BaGdS2 (barium gadolinium sulfide) in R-3m; DFT (r2SCAN); DOS near EF (about ±0.2 eV): 0.391 states/eV per atom; average Fermi velocity: 5.858 10⁵ m/s; spin polarization P close to the Fermi level: -8.98 %; largest single-site spin moment (m_max): 6.802 μ_B
Y2TeO6 in I-42m; rMS-RPBEl; formation energy: -2.21 eV/atom
TiPt2Se6 (titanium platinum selenide) in C2/m; DFT-LDA; calculated band-gap energy: 0.21 eV
Co2B in I4/mcm, at 7.5 GPa; DFT (r2SCAN); atomic volume: 8.4 A^3/atom [experiment: Co2B (I4/mcm) at ambient pressure: volume 8.85 Å³/atom (diffraction)]
D022 NbNi3, +1.5% biaxial strain in the (001) plane; AM05; DOS near EF (about ±0.2 eV): 0.443 states/eV per atom; average Fermi velocity: 3.890 10⁵ m/s
Cd4BeS5 (cadmium beryllium sulfide) in R3m; evGW0@r²SCAN; calculated smallest direct gap: 2.487 eV
MgSc2Se2Te2 in C2; DFT (r2SCAN); atomic volume: 33.5 A^3/atom
MgCdPb2O4 in Pmm2; TASK; calculated smallest direct gap: 2.901 eV